Calculated properties

Si2As2O (Cmc21)
functional: PBE
K_0: 32 GPa

cubic boron nitride (F-43m)
functional: PBEsol
K_0: 387 GPa
lab value: bulk modulus 400 GPa (zinc blende, 300 K, adiabatic, derived from elastic constants)

rhombohedral digallium triselenide (R-3c)
functional: PET-OMAD-S (machine-learned potential)
K_0: 72 GPa
lab value: Ga2Se3 (Cc): bulk modulus 51 GPa (powder, high-pressure X-ray diffraction)

tetragonal ordered Sc0.5In0.5N (P4/nmm), (2,2) superlattice
functional: PBEsol
K_0: 194 GPa

tetragonal Al2RuCo (P4/mmm), (1,1) superlattice
functional: r²SCAN
K_0: 205 GPa

C54 titanium disilicide (Fddd), 4 GPa
functional: PET-OMAD-S (machine-learned potential)
K_0: 156 GPa
lab value: TiSi2 (Fddd) at ambient pressure: bulk modulus 148.9 GPa (single crystal, Hill average of Nakamura's measured elastic constants)

ecandrewsite (zinc metatitanate)
functional: PBEsol
K_0: 191 GPa

gallium(III) phosphide
functional: PBEsol
K_0: 85 GPa
lab value: bulk modulus 89 GPa (cubic)